{"formula": "GdN", "sg": "Fm-3m", "measured": "a = 4.986 Å (NaCl type)", "xc": "rVV10", "a [Å]": 5.012}
{"formula": "Ti2Ga", "sg": "P63/mmc", "xc": "r2SCAN", "binding energy per atom relative to free atoms [eV per atom]": 4.52}
{"formula": "RhSb3", "sg": "Im-3", "xc": "HSE06", "c33 [GPa]": 204, "c44 [GPa]": 56.2, "c66 [GPa]": 56.2}
{"formula": "V₂GeC MAX phase", "measured": "a = 3, c = 12.25 Å (MAX phase)", "xc": "optB86b-vdW", "a [Å]": 2.993, "lattice parameter c [Å]": 12.097}
{"formula": "orthorhombic bismuth zinc oxyborate", "sg": "Pba2", "case": "crystal structure from r2SCAN with D4 dispersion", "xc": "r2SCAN", "ε_∞": 4.29}
{"formula": "rock-salt TaC", "sg": "Fm-3m", "measured": "a = 4.456 Å", "xc": "rVV10", "a [Å]": 4.506}
{"formula": "B2 RhGd", "measured": "Debye temperature = 198 K (CsCl type, polycrystal, calorimetric, heat pulse calorimetry)", "xc": "optB86b-vdW", "longitudinal sound velocity [km s⁻¹]": 3.74, "v_T [km s⁻¹]": 1.61, "Debye temperature θ_D [K]": 199}
{"formula": "tetragonal AgZr₂", "sg": "I4/mmm", "measured": "volume = 21.08 Å³/atom (diffraction)", "xc": "OFR2", "average volume per atom [Å^3/atom]": 20.9}